First-principles data

Calculations on trigonal MoSnCdO6 [P312, trigonal] with DFT-PBE yield a calculated direct band gap of 2.122 eV.
With GW (G0W0 from PBE), we obtain for orthorhombic ZrHfO4 [Cmmm, orthorhombic] a calculated direct band gap of 5.146 eV.
Calculations on AlB3N4 [Imm2] (at 4 GPa) with PBE+D3(BJ) yield a calculated direct band gap of 2.510 eV.
With PBE0@PBE, we obtain for orthorhombic GeSi3O8 [Pmmm, orthorhombic] (-1% [001] uniaxial strain) a calculated direct band gap of 6.844 eV.
With HSE06@PBE, we obtain for trigonal AlInN2 [P3m1, trigonal] (biaxial ε_∥ = +3%, (0001) plane) a calculated direct band gap of 1.791 eV. Experimentally, Al0.5In0.5N (alloy, wurtzite, P63mc) has an optical gap of 2.56 eV (film, sputtered on sapphire, degenerate n-type 10^20-10^21 cm-3, Burstein-Moss shifted).
With DFT-HSE06, we obtain for 3R-AlCuO2 a calculated direct band gap of 3.998 eV.
With DFT-PBEsol, we obtain for monoclinic Ga5P2As3 [Cm, monoclinic] a calculated direct band gap of 0.929 eV. Experimentally, GaAs0.6P0.4 (alloy, F-43m) has a band gap of 1.91 eV (300 K).
With DFT-HSE06, we obtain for orthorhombic In2ClI [Amm2, orthorhombic] a calculated direct band gap of 1.747 eV.